Computed values

Formula	Space group	Case	Method	Result	expt.
Ba2PdTe	R-3m, No. 166	-	HSE06	calculated minimum direct energy gap 1.10 eV	-
cotunnite-type ZrO2	Pnma	-	r2SCANh	calculated minimum direct energy gap 4.30 eV; theoretical density 6.80 g/cm^3; signed distance to the hull of all other phases (positive above) 91 meV/atom	ZrO2 (monoclinic, P21/c): smallest direct gap 5.3 eV (electron energy loss spectroscopy); ZrO2 (phase not stated): density 6.1 g/cm³ (structural zirconia ceramic)
LiCdInF6	R3	-	r2SCAN	calculated minimum direct energy gap 4.84 eV	-
Li2PdF6	P42/mnm, No. 136	-	HSE06	calculated minimum direct energy gap 4.29 eV	-
BeTa2O4	Pmn21	no spin	r2SCAN	calculated minimum direct energy gap 1.82 eV	-
Ba2RhNbO6	Fm-3m	-	HSE06	calculated minimum direct energy gap 2.87 eV; theoretical density 7.18 g/cm^3	-
CaMn4O8	C2/m, No. 12	-	r2SCAN+U	calculated minimum direct energy gap 1.40 eV	-
La4BiO4I	Pmmn, No. 59	-	HSE06	calculated minimum direct energy gap 0.60 eV	-
cubic perovskite KPaO3	-	-	HSE06	calculated minimum direct energy gap 5.37 eV	-
Ba3In2O5F2	I4/mmm, No. 139	-	HSE06	calculated minimum direct energy gap 4.30 eV	-
K3BP2	Immm	-	HSE06	calculated minimum direct energy gap 2.60 eV	-
PO2	Cmc21, No. 36	-	r2SCAN+rVV10	calculated minimum direct energy gap 5.45 eV	-